How well do first-principles methods describe In2(HPO3)3 (P63/m)?

Volume
- measured: 13.34 Å³/atom (293 K, diffraction)
- calculated, r2SCAN: 13.63 Å³/atom